orthorhombic FrBHBr$_{3}$ in No. 62
functional: HSE06+D3
atomic volume: 28.5 Å^3/atom

LiSrSb in Pnma
functional: r²SCAN
atomic volume: 27.6 Å^3/atom
experimental value: volume = 27.29 Å³/atom (diffraction)

rock-salt RbCl
functional: r²SCAN
atomic volume: 36.2 Å^3/atom
experimental value: volume = 35.63 Å³/atom (diffraction)

monoclinic BaBi$_{3}$O$_{5}$Cl in No. 8
functional: HSE06
atomic volume: 20.6 Å^3/atom